Ca4AsS2Cl (space group I4/mmm)
functional: PET-OMAD-S (machine-learned potential)
isotropic shear modulus μ (Hill approximation): 33.12 GPa
Young's modulus (Voigt–Reuss–Hill average): 81.73 GPa
C11: 122.0 GPa
C12: 20.25 GPa
C13: 19.92 GPa
C33: 98.84 GPa

AuAgS4 (space group P2/c)
functional: PET-OMat-S (machine-learned potential)
isotropic shear modulus μ (Hill approximation): 14.12 GPa
Young's modulus (Voigt–Reuss–Hill average): 36.75 GPa
Hill-averaged Poisson ratio: 0.301
longitudinal wave velocity of the polycrystalline aggregate: 2.995 km/s
aggregate shear-wave velocity V_S: 1.598 km/s
elastic-constant Debye temperature T_D: 190.6 K

HfTeSe4 (space group C2/m)
functional: PET-MAD-S 1.6+D3(BJ) (machine-learned potential)
isotropic shear modulus μ (Hill approximation): 17.37 GPa
Young's modulus (Voigt–Reuss–Hill average): 42.86 GPa
Hill-averaged Poisson ratio: 0.233

La3AuO6 (space group P2/m)
functional: PBEsol
isotropic shear modulus μ (Hill approximation): 47.70 GPa
Young's modulus (Voigt–Reuss–Hill average): 126.8 GPa
Hill-averaged Poisson ratio: 0.330
longitudinal wave velocity of the polycrystalline aggregate: 4.908 km/s
aggregate shear-wave velocity V_S: 2.474 km/s

zinc-blende InSb (space group F-43m)
functional: r2SCAN
isotropic shear modulus μ (Hill approximation): 22.45 GPa
Young's modulus (Voigt–Reuss–Hill average): 57.44 GPa
C11: 63.41 GPa
C12: 33.35 GPa
C44: 29.39 GPa
Hill-averaged Poisson ratio: 0.279
expt.: shear modulus = 24.2 GPa (zincblende, isotropic polycrystal average), Young's modulus = 61.9 GPa (zincblende, isotropic polycrystal average), C11 = 67.2 GPa (ZnS type, single crystal, adiabatic), C12 = 36.7 GPa (ZnS type, single crystal, adiabatic), C44 = 30.2 GPa (cubic ZnS structure), Poisson's ratio = 0.298 (isotropic average of measured elastic constants)

ZrScRu (space group Pmmm)
functional: PET-OMat-S (machine-learned potential)
isotropic shear modulus μ (Hill approximation): 52.13 GPa
Young's modulus (Voigt–Reuss–Hill average): 133.8 GPa
Hill-averaged Poisson ratio: 0.283
longitudinal wave velocity of the polycrystalline aggregate: 5.018 km/s
aggregate shear-wave velocity V_S: 2.761 km/s
elastic-constant Debye temperature T_D: 342.2 K

MnRu2In3 (space group P4/mmm)
functional: PET-OMat-S (machine-learned potential)
isotropic shear modulus μ (Hill approximation): 51.53 GPa
Young's modulus (Voigt–Reuss–Hill average): 134.4 GPa
C11: 149.6 GPa
C12: 88.94 GPa
C13: 96.48 GPa
C33: 173.7 GPa

CoPd2Ni9 (space group P4/mmm)
functional: MACE-MPA-0 (machine-learned potential)
isotropic shear modulus μ (Hill approximation): 92.96 GPa
Young's modulus (Voigt–Reuss–Hill average): 241.9 GPa
C11: 282.4 GPa
C12: 160.8 GPa
C13: 164.7 GPa
C33: 280.5 GPa

Sr8CuN4 (space group R-3m)
functional: PET-OMAD-S (machine-learned potential)
isotropic shear modulus μ (Hill approximation): 13.83 GPa
Young's modulus (Voigt–Reuss–Hill average): 35.21 GPa
C11: 69.19 GPa
C12: 23.83 GPa
C13: 10.25 GPa
C33: 30.08 GPa

PdPtMnTe6 (space group P312)
functional: MACE-MPA-0 (machine-learned potential)
isotropic shear modulus μ (Hill approximation): 15.94 GPa
Young's modulus (Voigt–Reuss–Hill average): 42.28 GPa
C11: 90.99 GPa
C12: 37.28 GPa
C13: 27.64 GPa
C33: 38.62 GPa

Au2Se (space group P-3m1)
functional: MACE-MPA-0 (machine-learned potential)
isotropic shear modulus μ (Hill approximation): 19.93 GPa
Young's modulus (Voigt–Reuss–Hill average): 55.80 GPa
C11: 116.8 GPa
C12: 71.31 GPa
C13: 87.58 GPa
C33: 109.7 GPa

CaZnPH (space group P63mc)
functional: MACE-MPA-0 (machine-learned potential)
isotropic shear modulus μ (Hill approximation): 46.08 GPa
Young's modulus (Voigt–Reuss–Hill average): 111.7 GPa
C11: 128.9 GPa
C12: 42.82 GPa
C13: 27.91 GPa
C33: 127.9 GPa

Ti2MoRh (space group Pm-3m)
functional: MACE-MPA-0 (machine-learned potential)
isotropic shear modulus μ (Hill approximation): 65.34 GPa
Young's modulus (Voigt–Reuss–Hill average): 175.1 GPa
highest Γ-point phonon frequency of the simulation cell: 285.2 cm-1
E − E(Fm-3m ordering): 2.220 meV/atom
Hill-averaged Poisson ratio: 0.340
longitudinal wave velocity of the polycrystalline aggregate: 5.791 km/s

Cs3RhF6 (space group Fm-3m)
functional: PET-MAD-S 1.6 (machine-learned potential)
isotropic shear modulus μ (Hill approximation): 9.98 GPa
Young's modulus (Voigt–Reuss–Hill average): 27.42 GPa
energy relative to the C2/m phase: 5.99 meV/atom
Hill-averaged Poisson ratio: 0.374

TaVCo4Mo2 (space group P-4m2)
functional: PET-OMat-S (machine-learned potential)
isotropic shear modulus μ (Hill approximation): 53.58 GPa
Young's modulus (Voigt–Reuss–Hill average): 147.3 GPa
C11: 287.9 GPa
C12: 112.4 GPa
C13: 185.8 GPa
C33: 225.4 GPa

RbVN2 (space group Fd-3m)
functional: LDA
isotropic shear modulus μ (Hill approximation): 34.86 GPa
Young's modulus (Voigt–Reuss–Hill average): 95.11 GPa
C11: 146.2 GPa
C12: 102.2 GPa
C44: 47.45 GPa